[r²SCAN+rVV10] Sr2CuO2At (space group R-3m): theoretical largest energy gap near the Fermi level = 2.651 eV, theoretical energy gap between occupied and unoccupied states = 2.651 eV
[hybrid DFT (HSE06)] Mg3Pb3P2TeO14 (space group P321), point defect N_O (site 3 of 3), site fraction 1/28: theoretical largest energy gap near the Fermi level = 2.448 eV, theoretical energy gap between occupied and unoccupied states = 2.448 eV, net μ_spin per cell = 1 μB, largest atomic spin magnetic moment = 0.575 μB [experiment: undoped Mg3Pb3P2TeO14 (trigonal, P321): band gap 4.96 eV]
[hybrid DFT (HSE06)] Y4S3O4 (space group Amm2), F substituting for O (site 2 of 3), 1 in 12 (remark: doubtful: a hybrid seldom loses a moment, so this one has probably kept a false state from its start): theoretical largest energy gap near the Fermi level = 1.784 eV, theoretical energy gap between occupied and unoccupied states = 0.000 eV, net μ_spin per cell = 0.000 μB, largest atomic spin magnetic moment = 0.000 μB
[hybrid DFT (HSE06)] K2CdPbO4 (space group P2/m), point defect V_K× (site 1 of 2), 32 atoms/cell: theoretical largest energy gap near the Fermi level = 1.357 eV, theoretical energy gap between occupied and unoccupied states = 0.428 eV, net μ_spin per cell = 1 μB, largest atomic spin magnetic moment = 0.204 μB
[hybrid DFT (HSE06)] Na4NiTeO6 (space group P-1): theoretical largest energy gap near the Fermi level = 3.821 eV, theoretical energy gap between occupied and unoccupied states = 3.821 eV, largest atomic spin magnetic moment = 1.734 μB
[hybrid DFT (HSE06)] MnSb4Se7 (space group C2/m), point defect Cu_i×, 36 atoms/cell (remark: not the ground state): theoretical largest energy gap near the Fermi level = 0.525 eV, theoretical energy gap between occupied and unoccupied states = 0.206 eV, net μ_spin per cell = 14 μB, largest atomic spin magnetic moment = 4.581 μB
[vdW-DF-cx] Cs2GeI4 (space group I4/mmm): theoretical largest energy gap near the Fermi level = 1.002 eV, theoretical energy gap between occupied and unoccupied states = 1.002 eV
[DD-RSH-CAM] beta-InSe (space group P63/mmc): theoretical largest energy gap near the Fermi level = 1.569 eV, theoretical energy gap between occupied and unoccupied states = 1.569 eV [experiment: band gap 1.34 eV (as the energy of the lowest free exciton, at 17 K, by optical absorption, on a single crystal)]
[DD-RSH-CAM] SrTaNO2 (space group P4mm), neutral Ta vacancy, 30-atom cell (remark: doubtful): theoretical largest energy gap near the Fermi level = 1.859 eV, net μ_spin per cell = 1 μB [experiment: undoped SrTaNO2 (alloy, I4/mcm): band gap 2.2 eV]
[DD-r²SCANH] Pb3SnS4 (space group Pmn2_1): theoretical largest energy gap near the Fermi level = 1.304 eV, theoretical energy gap between occupied and unoccupied states = 1.304 eV
[hybrid DFT (HSE06)] BaH4O2Br2 (space group C2/c), point defect V_H× (site 1 of 2), 36 atoms/cell: theoretical largest energy gap near the Fermi level = 3.200 eV, theoretical energy gap between occupied and unoccupied states = 2.472 eV, net μ_spin per cell = 1 μB, largest atomic spin magnetic moment = 0.285 μB
[hybrid DFT (HSE06)] ScAl2CNO (space group R-3m), point defect La_Sc (next to 6 C), site fraction 1/6: theoretical largest energy gap near the Fermi level = 0.870 eV, theoretical energy gap between occupied and unoccupied states = 0.870 eV